DFT results

Formula	Space group	Theory	Volume [Å³ per atom]	measured
alpha-cristobalite GeO2	P4_12_12	HISS	15.7	GeO2 (P42/mnm): volume 9.20 Å³/atom (diffraction)
K2GeSeTe	P2_1/m	PET-MAD-S 1.6 (machine-learned potential)	35.9	-